Computed values

| formula | symmetry | case | expt. | method | remark | result |
|---|---|---|---|---|---|---|
| KZnP | - | slab model of the (11-20) surface, thickness ≈ 10 Å, indices referred to the ordered cell | - | HISS | - | calculated smallest direct gap 2.028 eV |
| PtGeSb | P21/c | (001) surface, 11.7 Å film | - | PBEsol | - | density of states within about 0.2 eV of the Fermi level 0.309 states/eV per atom |
| α-molybdenum diboride | #191 | chromium at the molybdenum position, 1 out of 8 | - | r2SCAN | - | lattice constant a 3.033 Å; lattice constant c 3.270 Å; mean distance from the doped site to its 12 nearest neighbours 2.378 Å; change in volume per atom -0.848 % |
| orthorhombic La2Ag4ZnAl3 | #21 | - | - | PBEsol | - | lattice constant a 6.276 Å; lattice constant b 6.277 Å; lattice constant c 10.50 Å |
| cubic Sr4AgAu3Bi4 | #215 | - | - | HSE06 | - | volume 30.3 Å³ per atom |
| trigonal Mn2Rh3Ge | #164 | - | - | HSE06 | - | calculated band gap 0.00 eV |
| monoclinic Ca3Pd4Sn2 | #12 | silicon at the tin position, 1 out of 8 | - | r2SCAN | - | substitution energy 0.09 eV |
| tetragonal Hf3Ge2 | #127 | (101) face, film thickness 8.1 Å | bulk Hf3Ge2 (P4/mbm): band gap = 0 eV (metallic, no gap) | HSE06 | - | calculated band gap 0.00 eV |
| FeCo6Ni2 | Immm | (110) surface, 9.3 Å film | - | PBEsol | - | calculated band gap 0.00 eV |
| monoclinic AgGaP2S6 | #5 | - | - | LDA | doubtful: it includes the strain energy of another functional's geometry | formation energy -0.43 eV per atom |
| TaVMoC2 | R3m | (11-20) surface, 6.0 Å film | - | r²SCAN+SOC | - | work function 3.90 eV |
| CdZnSiGeAs4 | I-4 | - | - | HSE06 | - | formation energy -0.21 eV per atom |
| orthorhombic In2SeS | #44 | ultrathin sheet, 1L | - | mTASK | - | ionization potential 6.44 eV |
| monoclinic In3Ga3STe5 | #8 | ultrathin sheet, 1L | - | r²SCAN+D3(BJ) | - | mean electron effective mass 0.31 electron masses |
| tetragonal ZrCo4P2 | #136 | (001) face, film thickness 3.5 Å | - | r2SCAN | - | calculated band gap 0.00 eV |
| monoclinic CsTiTe2 | #15 | - | - | SCAN+rVV10 | - | largest spin moment on one atom 0.942 μB |